r²SCAN+D3(BJ) gives GeSi4C5 (I-4m2) (-1.2% uniaxial strain along [110]) an effective mass of electrons of 0.30 m0.

DFT (PBEsol) predicts that Mg3CdZn2O6 (No. 8) has an effective mass of electrons of 0.25 m0.

WC gives TlGeBrI2 (No. 8) (remark: doubtful: it includes the strain energy of another functional's geometry) a ΔEf of -0.62 eV atom⁻¹.

MACE-MPA-0 (machine-learned potential) predicts that cubic Sr2NiWO6 (Fm-3m) (-0.8% biaxial strain in the (111) plane) has a strain energy of 1.483 meV per atom and an average in-plane normal stress (+ tensile, − compressive) of -2.356 GPa.

DFT (PBEsol) predicts that InP has a K0 of 67 GPa. Experiment gives it a bulk modulus of 71 GPa (cubic).

HSE06@PBE gives Mg4TeO7 (No. 216) (under biaxial strain of -2.4% in the (001) plane) a computed electronic band gap of 2.48 eV.

HSE06@PBE predicts that BaSrZr2O6 (No. 123) (under +1.8% shear between [100] and [001]) has a computed electronic band gap of 5.01 eV.

DFT (PBEsol) predicts that CuAu-ordered Al0.5In0.5As (No. 115) (under biaxial strain of -1.2% in the (001) plane) has an effective mass of electrons of 0.05 m0.

HSE03 gives Ga2MnGeTe5 (No. 156) a computed electronic band gap of 0.00 eV.

vdW-DF-C09 gives t-HfO2 a structural energy difference relative to the Pca21 form of 27.67 meV per atom.

DFT (PBE) gives TaCu (No. 12) (under biaxial strain of +1% in the (010) plane) an average volume per atom of 15.7 Å³ per atom.

DFT (PBE) predicts that a sheet of Ga6Te3Se2S (+6% uniaxial strain along a shortest lattice vector, other dimensions held) (remark: doubtful) has an E_vac − E_VBM of 5.72 eV.

optB88-vdW gives Mn2Fe2N (No. 65) (uniaxial [001] strain of -1.5%) a density of states within about 0.2 eV of the Fermi energy of 1.249 states/eV per atom, a spin polarisation near the Fermi level of 19.41 % and a largest local magnetic moment (spin contribution) of 1.907 μ_B.

PET-OMat-S (machine-learned potential) gives Zn2GeSiN4 (No. 7) (remark: without LO-TO splitting) a maximum zone-center phonon frequency (no LO-TO splitting) of 839 cm⁻¹.

MACE-MPA-0 (machine-learned potential) gives MnNbP2 (No. 164) (1.5 GPa) an average volume per atom of 14.1 Å³ per atom.

DFT (PBE) predicts that CuInSnO4 (No. 26) (remark: doubtful) has a density of states within about 0.4 eV of the Fermi energy of 0.149 states/eV per atom.

DFT (r2SCAN) gives B2NP (No. 164) a density of states within about 0.2 eV of the Fermi energy of 0.270 states/eV per atom and a ⟨vF⟩ of 10.26 10⁵ m/s.

MACE-MPA-0 (machine-learned potential) predicts that ordered Hg0.5Mg0.5Te (No. 186) has an elastic stiffness coefficient c44 of 10.82 GPa, a Poisson's ratio (Hill) of 0.328, a longitudinal sound speed in the polycrystalline material of 3.056 km s⁻¹, a polycrystalline transverse sound velocity of 1.547 km s⁻¹ and a θD from the mean sound velocity of 156.6 K.

r²SCAN+D3(BJ) gives VSnS2Se2 (No. 156) (under biaxial strain of +1.6% in the (0001) plane) a (0001) out-of-plane strain of -1.585 %.

DFT (PBEsol) gives FeCoNi (No. 156) (under biaxial strain of +1.5% in the (0001) plane) a density of states within about 0.2 eV of the Fermi energy of 1.242 states/eV per atom, a ⟨vF⟩ of 2.369 10⁵ m/s, a spin polarisation near the Fermi level of -74.69 % and a largest local magnetic moment (spin contribution) of 2.585 μ_B.

DFT (PBEsol) gives Li2NiH4 (No. 139) (lattice parameters set to Li2PdH4 values) a K0 of 21 GPa.

rev-vdW-DF2 gives W3MoSe6Te2 (Pm) an a-axis length of 5.809 angstrom, a lattice constant b of 3.360 angstrom, a c-axis length of 13.46 angstrom, a D_calc of 8.703 g/cc, an average nearest-neighbor distance of 2.576 angstrom and a conventional-cell β of 90.02 deg.

DFT (PBEsol) gives ScTaO4 (No. 115) (lattice parameters set to AlTaO4 values) a mh* (harmonic average over directions) of 1.040 m0.

GFN1-xTB (tight binding) gives LiBi6Se8 (No. 148) a K0 of 63 GPa.

DFT (r2SCAN) predicts that Au4N3Br2Cl (No. 5) (uniaxial [100] strain of +1.5%) has an average volume per atom of 19.9 Å³ per atom.

SevenNet-0 (machine-learned potential) gives ZnNiTe2 (P-3m1) an elastic stiffness coefficient c11 of 79.95 GPa, an elastic stiffness coefficient c12 of 82.95 GPa, an elastic stiffness coefficient c13 of 59.76 GPa, an elastic stiffness coefficient c33 of 82.62 GPa and an elastic stiffness coefficient c44 of 7.11 GPa.

PET-OMAD-S (machine-learned potential) gives CsCdBr3 (P63/mmc) (+2% uniaxial strain along [11-20]) an average volume per atom of 34.0 Å³ per atom. As measured, unstrained CsCdBr3 (P63mc) has a volume of 34.87 Å³/atom (293 K, diffraction).

PET-OMAD-S (machine-learned potential) predicts that a two-dimensional (2D) nanosheet of MoSSe (uniaxial strain of +3.6% parallel to the shortest primitive vector, no Poisson relaxation) has a strain energy of 13.89 meV per atom and a uniaxial stress (tension positive) of 4.071 N/m.

CHGNet 0.3.0 (machine-learned potential) gives RhCo3 (No. 187) (20 GPa) an average volume per atom of 10.9 Å³ per atom.

DFT (PBE) predicts that FePtGe2 (No. 4) has a ΔEf of -0.14 eV atom⁻¹.

DFT (PBE) predicts that B2 TaRu (Pm-3m) (remark: without LO-TO splitting) has a maximum zone-center phonon frequency (no LO-TO splitting) of 131 cm⁻¹.

DFT (PBEsol) predicts that Al4Ga3N5As2 (R3m) has a ΔEf of -0.83 eV atom⁻¹.